rock salt MgSe [Fm-3m] by r2SCAN -> bulk modulus B 66 GPa [lab value: bulk modulus = 62.8 GPa (powder, energy-dispersive X-ray diffraction under pressure)]
Dy4 Li1 Se5 [I4/m] by r2SCAN -> volume 23.2 Å3/atom
Hf1 Mg1 O3 [I4/mcm] by HSE06 -> total magnetic moment per atom 0.00 μB per atom
Be1 Ir1 [Pm-3m] by RPBE (remark: +0.05 eV on another face) -> RPBE-calculated ΔE_ads(H) − ΔE_ads(NH2) -0.39 eV
Cd1 Mg1 O2 [R-3m], interstitial sodium by r2SCAN (remark: with one Mg atom pushed out of its site) -> ΔV on adding one Na atom 27.7 Å^3
Zr5P2Te4 [R-3m] by r²SCAN+rVV10 -> total magnetic moment per atom 0.00 μB per atom
Ir17 Mg36 Ru1 [P4/mmm] by r2SCAN -> theoretical density 7.91 g/cm³, energy relative to competing phases 29 meV atom⁻¹, crystal binding energy relative to isolated atoms 3.83 eV per atom, electronic density of states at the Fermi level N(EF) 0.30 per eV per atom
cubic perovskite YRh3B, (211)-oriented surface by r2SCAN -> specific surface energy 2.38 J/m^2
O8 W3 [Cmmm], neutral oxygen vacancy, μ_O at the O-rich limit by r2SCAN -> defect formation enthalpy ΔHf 4.57 eV
La2 O2 Te1 [I4/mmm] by r²SCAN+D4 -> volume 22.2 Å3/atom [lab value: volume = 22.13 Å³/atom (diffraction)]
Li2 P1 Rb1 S4 [I-42m] by r²SCAN+rVV10 -> total magnetic moment per atom 0.00 μB per atom
Cu3GeO4 [Cmcm] by r²SCAN+rVV10 -> calculated band gap 0.20 eV
Co1 Ge8 Sn3 Te12 [P1] by r²SCAN+rVV10 -> ΔEf -0.05 eV per atom
PbTcO3 [Imma] by r2SCAN -> volume 12.6 Å3/atom
Ga1 Sb1 Te1 Zn1 [Pmn2_1] by HSE06 -> calculated min. direct gap 1.49 eV
Fe3 Li4 Mn3 Nb2 O16 [P1], (120)-oriented surface by r2SCAN (remark: on the MnFeO3 side of (120), C next to Fe, H to Fe and O) -> r²SCAN barrier height ΔE‡ for dissociating adsorbed CH4 0.91 eV, r2SCAN activation energy for CH4 dissociation from the gas phase 0.761 eV, r2SCAN saddle-point energy for CH4 dissociation 0.76 eV